Simulation summary

1. In2O3 (C2/m): HSE06 calculated direct band gap 2.60 eV, calculated E_gap with SO coupling 2.52 eV; vs expt.: In2O3 (bixbyite, Ia-3): band gap = 2.9 eV (direct); In2O3 (cubic bixbyite, Ia-3): band gap = 2.7 eV (single crystal, photoemission)
2. La3Bi2ThHO3 (Pmm2): HSE06 calculated direct band gap 0.20 eV, mass density 8.53 g cm⁻³, energy relative to competing phases 39 meV atom⁻¹